Task: estimate the GGA-PBEsol result for monoclinic VPO₅ [No. 12].
Answer: shortest O–X distance (X in the first shell) 1.541 Å and d_max from O to its first coordination shell 1.567 Å

Task: estimate the PET-OMat-S (machine-learned potential) result for monoclinic MoCrB₈ [No. 12].
Answer: mean atomic volume 8.0 Å3/atom

Q: What does GGA-PBEsol give for trigonal GeSi₂ [No. 164]?
A: The lattice constant a is 3.901 Å, the lattice parameter c is 9.558 Å, the density ρ is 3.396 g/cm^3, the ⟨d_NN⟩ is 2.380 Å, the shortest Ge–X distance (X in the first shell) is 2.404 Å and the d_max from Ge to its first coordination shell is 2.416 Å.

Task: estimate the GGA-PBEsol result for Zr2Ge2TeO [P4mm] (remark: doubtful: it includes the strain energy of another functional's geometry).
Answer: ΔE_f -1.06 eV atom⁻¹

Task: estimate the r²SCAN result for tetragonal NaAlHf₂O₆ [No. 123].
Answer: density ρ 6.489 g/cm^3, ⟨d_NN⟩ 2.144 Å, lattice constant a 4.001 Å, lattice parameter c 8.038 Å and average distance from the Na site to its 20 nearest neighbors 3.224 Å

Task: estimate the GGA-PBE result for hexagonal TaN [No. 194].
Answer: lattice constant a 2.918 Å, lattice parameter c 5.913 Å, density ρ 14.84 g/cm^3 and ⟨d_NN⟩ 2.242 Å
Experimentally, it has a = 3.048, c = 4.918 Å (diffraction). Experimentally, TaN (ε, hexagonal, P-62m) has a density of 14.3 g/cm³.

Task: estimate the GGA-PBE result for cubic CdZnAl₄O₈ [No. 216] (under uniaxial strain of +4.5% in the [110] direction, other dimensions fixed).
Answer: ⟨d_NN⟩ 1.970 Å, shortest O–X distance (X in the first shell) 1.935 Å and d_max from O to its first coordination shell 2.135 Å

Q: What does PBEsol+D3(BJ) give for α-LiFeO2-type LiInO₂ (-1.5% biaxial strain parallel to (001))?
A: The reciprocal of the direction-averaged inverse hole effective mass is 0.991 mₑ, the E_strain is 4.622 meV atom⁻¹ and the average in-plane normal stress (+ tensile, − compressive) is -4.346 GPa.

Task: estimate the GGA-PBE result for cubic LuPdZnAl [No. 216].
Answer: mean atomic volume 17.5 Å3/atom

Q: What does GGA-PBE give for HfZrMo2N4 [Pmm2] (Pmm2 order with 62% unlike pairs) (remark: doubtful: it includes the strain energy of another functional's geometry)?
A: The energy relative to the Pmm2 ordering with 46% unlike pairs is -154.5 meV atom⁻¹.

Task: estimate the PBE0 result for trigonal LaScAl₂O₆ [No. 164] (+1% biaxial strain parallel to (10-10)).
Answer: theoretical energy gap 5.75 eV

Q: What does PET-OMat-S (machine-learned potential) give for TiSi2 [Fm-3m] (remark: doubtful: the cell is unstable against strain in DFT)?
A: The elastic stiffness constant C11 is 35.30 GPa, the elastic stiffness constant C12 is 128.6 GPa and the elastic stiffness constant C44 is 3.69 GPa.